Calculations on RbAgO (space group P4/nmm) with revPBE+D3(BJ) (remark: without LO-TO splitting) yield a highest-frequency Γ mode without LO–TO splitting of 541 cm-1.
With MACE-MPA-0 (machine-learned potential), we obtain for monoclinic ordered Zr0.5Hf0.5O2 (space group C2/m, monoclinic) a lowest optical phonon frequency at Γ (imaginary shown as negative) of 67.40 cm-1.
With DFT-PBE, we obtain for orthorhombic ordered Mg0.75Zn0.25O (space group Imm2, orthorhombic) (-2% uniaxial strain along [100]) a low-frequency dielectric constant of 10.4.
With r2SCAN+D3(BJ), we obtain for monoclinic ordered W0.25Mo0.75Se2 (space group Pm, monoclinic) a DOS within ~0.4 eV of EF of 0.240 states/eV per atom.
With PBE+U, we obtain for trigonal Cu2O9V4 (space group P-3c1, trigonal) an atomic volume of 10.4 A^3/atom.
Calculations on hexagonal Co9Mg5P7 (space group P-6, hexagonal) with DFT (LDA) yield a calculated bandgap of 0.00 eV.
Calculations on ScInAl2O6 (space group P-3m1) with DFT (LDA) yield an average electron effective mass of 0.45 mₑ.
With r2SCAN+rVV10, we obtain for tetragonal O8SnTiZr2 (space group I-42m, tetragonal) a formation energy from the elements of -3.15 eV/atom.
Calculations on hexagonal MoNbS8Ti2 (space group P-6m2, hexagonal) (-0.8% uniaxial strain along [11-20]) with PBE+D3(BJ) yield a DOS within ~0.4 eV of EF of 0.400 states/eV per atom, an E(ε) − E(0) of 0.655 meV per atom and a σ (uniaxial, tension positive) of -1.304 GPa.
Calculations on orthorhombic O4TeTi (space group Cmmm, orthorhombic) with DFT-PBEsol yield a formation energy from the elements of -1.93 eV/atom.
Calculations on Fe5Ni3 (space group Cmmm) with DFT-PBE (remark: doubtful: it includes the strain energy of another functional's geometry) yield a formation energy from the elements of 0.10 eV/atom.
Calculations on trigonal ordered CdS0.625Se0.375 (space group P3m1, trigonal) with WC yield an atomic volume of 25.7 A^3/atom.
With DFT-PBE, we obtain for monoclinic ClO4PSc4 (space group C2/m, monoclinic) an average Sc-site bond length (first coordination sphere) of 2.114 Å.
With hybrid DFT (HSE06), we obtain for La3MnBr3 (space group Pm-3m) (spins ferromagnetic) a max. atomic spin moment ms of 4.440 μB.
With MACE-MPA-0 (machine-learned potential), we obtain for rhombohedral ordered GaAs0.8Sb0.2 (space group R3m, rhombohedral) (-3% biaxial strain in the (10-10) plane) an E(ε) − E(0) of 16.17 meV per atom and a mean in-plane stress σ∥ (positive = tensile) of -3.609 GPa.
With rigid-ion Morse (force field), we obtain for MgZn2O3 (space group I-4m2) (remark: without LO-TO splitting) a highest-frequency Γ mode without LO–TO splitting of 657 cm-1.
With DFT (LDA), we obtain for trigonal ClMn2P (space group P3m1, trigonal) (no spin) (remark: doubtful: it includes the strain energy of another functional's geometry) an energy relative to the FM-initialized state of -262.4 meV per Mn atom.
With DFT-PBE, we obtain for cubic Li3S4Sb (space group P-43m, cubic) a formation energy from the elements of -0.79 eV/atom.
With hybrid DFT (HSE06), we obtain for cubic Bi2O7Os2 (space group Fd-3m, cubic) a calculated bandgap of 0.00 eV.
Calculations on an atomically thin sheet of Se2Ti (+3% biaxial strain in its plane) with vdW-DF-cx yield a DOS within ~0.2 eV of EF of 0.172 states/eV per atom, an E(ε) − E(0) of 16.16 meV per atom and an average in-plane stress σ2D (+ tensile, − compressive) of 2.284 N/m.
With revPBE, we obtain for monoclinic ordered GaP0.625As0.375 (space group Pm, monoclinic) (+1.5% biaxial strain in the (100) plane) an E(ε) − E(0) of 4.606 meV per atom and a mean in-plane stress σ∥ (positive = tensile) of 2.160 GPa.
With DFT-PBEsol, we obtain for monoclinic AlAs2Ga2P (space group C2, monoclinic) (+2.25% biaxial strain in the (001) plane) an a-axis lattice constant of 5.721 Å, a lattice constant b of 17.15 Å, a c-axis length of 5.473 Å, a mass density of 4.296 g/cm3, a mean nearest-neighbour distance of 2.415 Å and a distance from arsenic to the closest atom in its first coordination shell of 2.462 Å.
With GFN1-xTB (tight binding), we obtain for orthorhombic AlB7N8 (space group Imm2, orthorhombic) (at 2 GPa) an atomic volume of 9.4 A^3/atom.
With DFT-PBEsol, we obtain for trigonal ordered Cd0.5Zn0.5O (space group P3m1, trigonal) (+1.5% biaxial strain in the (0001) plane) an E(ε) − E(0) of 2.363 meV per atom and a mean in-plane stress σ∥ (positive = tensile) of 1.908 GPa.
Calculations on hexagonal Ni6PSn2 (space group P-62m, hexagonal) with DFT-PBE yield a lowest optical phonon frequency at Γ (imaginary shown as negative) of 98.54 cm-1.
With DFT (r2SCAN), we obtain for monoclinic ordered Ta0.5Nb0.5N (space group Pm, monoclinic) (-1% uniaxial strain along [100]) an a-axis lattice constant of 5.168 Å, a lattice constant b of 2.916 Å, a c-axis length of 9.075 Å, a mass density of 10.99 g/cm3, a mean nearest-neighbour distance of 2.074 Å and a distance from niobium to the closest atom in its first coordination shell of 2.166 Å.
With DFT-PBE, we obtain for monoclinic Cl3Cs2Fe2I3 (space group Cm, monoclinic) an atomic volume of 35.8 A^3/atom.
With hybrid DFT (HSE06), we obtain for InTe (space group P63/mmc) (-3.6% biaxial strain in the (0001) plane) a calculated bandgap of 0.91 eV. Experimentally, InTe (P63/mmc) has a band gap of 1.8 eV (film, 2 layers, scanning tunnelling spectroscopy).
Calculations on PbBi (space group P4/mmm) (-2% biaxial strain in the (110) plane) with PW91 yield a DOS within ~0.2 eV of EF of 0.519 states/eV per atom and an avg. Fermi velocity vF of 10.90 10⁵ m/s.
Calculations on double perovskite Ba2NbO6Y (-0.5% biaxial strain in the (111) plane) with PET-MAD-S 1.6+D3(BJ) (machine-learned potential) (remark: without LO-TO splitting) yield a highest-frequency Γ mode without LO–TO splitting of 802 cm-1. When unstrained Ba2NbO6Y (Fm-3m) is measured, the highest zone-centre phonon is 806 cm⁻¹ (powder, Raman).
Calculations on trigonal MoN2Zr (space group P-3m1, trigonal) (at 2.5 GPa) with DFT-PBEsol (remark: doubtful) yield a DOS within ~0.2 eV of EF of 0.319 states/eV per atom.
Calculations on beta-Ti with DFT-PBE yield a net magnetization of 0.00 μB/atom.